First-principles data

Within DD-RSH-CAM+SOC, Bi3InS6 [R3m] (+1.5% biaxial strain in the (0001) plane) is found to have a computed band gap of 0.80 eV. Within PBEsol+D3(BJ), AlNaTe2 [P-4m2] is found to have a volume of 32.3 Å³/atom. Mn2SrSb2 [P-3m1] was studied in PBEsol+DMFT (remark: not the ground state), where its largest lasting moment of a d shell in the paramagnet equals 3.676 μB and its largest instantaneous moment of a d shell equals 3.797 μB. Sn3SeS5 [P3m1] was studied in SG4 (remark: doubtful: it includes the strain energy of another functional's geometry), where its formation energy equals -0.41 eV/atom. AgZrHf [P4/nmm] was studied in optB88-vdW, where its volume equals 20.7 Å³/atom. InNiMg [I4mm] (using the MgPtIn cell parameters) was studied in DFT-HSE06, where its density of states within about 0.2 eV of the Fermi level equals 0.346 states/eV per atom and its mean Fermi velocity equals 8.433 10⁵ m/s. AlNiH6 [R-3] was studied in DFT-HSE06 (remark: without LO-TO splitting), where its highest zone-center phonon equals 2018 cm-1. Within AM05, Mg2CdZnSeS3 [Pm] is found to have a formation energy of -0.95 eV/atom. Within SevenNet-l3i5 (machine-learned potential), BaHBrCl [Pm] (remark: without LO-TO splitting) is found to have a highest zone-center phonon of 4383 cm-1. zirconium dioxide (ZrO2) [Pbca] was studied in r²SCAN+SOC, where its computed smallest direct gap equals 4.371 eV. As measured, ZrO2 (monoclinic, P21/c) has a smallest direct gap of 5.3 eV (electron energy loss spectroscopy). ordered Ta0.75Nb0.25AsSe [Pm] was studied in DFT-PBEsol, where its volume equals 18.8 Å³/atom. Within DFT-HSE06, AlIn3N3Sb [Pmm2] is found to have a volume of 17.8 Å³/atom. Within r²SCAN+rVV10, ordered In0.75Al0.25P [R3m] (remark: doubtful: it includes the strain energy of another functional's geometry) is found to have a formation energy of -0.42 eV/atom. Within DFT-PBEsol, TiSc4O4 [I4/m] is found to have a resistivity at 300 K of 59.5 μΩ cm. Within DFT (LDA), CuPSe [Pmn2_1] is found to have a computed band gap of 0.00 eV. PdV8 [I4/mmm] (pressure: 4.5 GPa) was studied in MS-PBEl, where its volume equals 13.2 Å³/atom. Within PET-OMat-S (machine-learned potential), Ga5PtZr [P4/mmm] is found to have a shear modulus (Hill average) of 33.54 GPa, a Young's modulus (Hill average) of 90.77 GPa, an elastic constant C11 of 161.0 GPa, an elastic constant C12 of 60.03 GPa, an elastic constant C13 of 78.72 GPa and an elastic constant C33 of 173.4 GPa. Within DD-RSH-CAM, ordered InOCl0.5Br0.5 [Pmm2] is found to have a computed band gap of 4.65 eV. ordered Hf0.5Zr0.5As0.5P0.5 [R3m] was studied in RPA@r²SCAN, where its formation energy equals -1.31 eV/atom. TiScNO2 [I2_12_12_1] (using the YTiNO2 cell parameters) was studied in DFT-HSE06, where its computed band gap equals 2.61 eV. Within DFT-PBEsol, SnAg7 [Fm-3m] (under biaxial strain of +1% in the (111) plane) is found to have a lowest optical phonon at the zone centre (negative if imaginary) of 62.98 cm⁻¹. Within DFT-r2SCAN, Al2GaP3 [Imm2] (-2% uniaxial strain parallel to [100]) (remark: without LO-TO splitting) is found to have a highest zone-center phonon of 451 cm-1. Within DFT-PBEsol, ordered In0.25Al0.75N [P3m1] (pressure: 4 GPa) is found to have a lowest optical phonon at the zone centre (negative if imaginary) of 92.85 cm⁻¹, a mean lattice thermal conductivity at 300 K of 95.34 W/(m K), a lattice thermal conductivity across the c axis at 300 K of 125.0 W/(m K), a lattice thermal conductivity along the c axis at 300 K of 36.02 W/(m K) and a mean lattice thermal conductivity at 300 K with a single isotope of each element of 95.86 W/(m K). AgKH2F4 [I422] was studied in DFT-HSE06, where its formation energy equals -1.87 eV/atom. Within MACE-MPA-0 (machine-learned potential), Tl2BaS2Se2 [Cccm] is found to have a shear modulus (Hill average) of 12.69 GPa, a Young's modulus (Hill average) of 32.66 GPa, a Poisson's ratio (Hill average) of 0.287, a longitudinal speed of sound in a polycrystal of 2.720 km/s, a transverse speed of sound in a polycrystal of 1.487 km/s and an elastic Debye temperature of 155.9 K. Within DSH, CuAu2FrSe2 [C2/m] (+2% uniaxial strain parallel to [010]) is found to have a computed smallest direct gap of 3.339 eV. Tl2CaGeS4 [I-42m] was studied in DFT-PBEsol, where its formation energy equals -0.80 eV/atom. IrSiTe [P2_1/c] was studied in DFT-PBEsol (remark: doubtful), where its electron effective mass equals 0.77 m_e. Within PET-OMat-S (machine-learned potential), WRu2Zn [P4/mmm] is found to have a shear modulus (Hill average) of 89.29 GPa, a Young's modulus (Hill average) of 235.8 GPa, an elastic constant C11 of 300.1 GPa, an elastic constant C12 of 202.5 GPa, an elastic constant C13 of 164.9 GPa and an elastic constant C33 of 304.8 GPa. tetradymite-type Bi2Te2Se [R-3m] (-3% uniaxial strain along [1-100]) was studied in r²SCAN+D3(BJ), where its lattice constant a equals 4.215 Å, its lattice constant c equals 31.19 Å, its density equals 7.663 g/cm³, its mean distance to the nearest neighbour equals 3.031 Å, its shortest distance from Te to its first shell of neighbours equals 3.020 Å and its longest distance from Te to its first shell of neighbours equals 3.036 Å. When unstrained Bi2Te2Se (R-3m) is measured, a = 4.284, c = 29.669 Å (X-ray diffraction). When unstrained Bi2Te2Se (kawazulite, R-3m) is measured, the density is 8.08 g/cm³ (calculated from X-ray cell). Within DFT-r2SCAN, Cs3TeO4F [P-43m] (remark: without LO-TO splitting) is found to have a highest zone-center phonon of 792 cm-1. Within HSE06+D3(BJ), 3R-niobium diselenide is found to have a lowest optical phonon at the zone centre (negative if imaginary) of 146.3 cm⁻¹.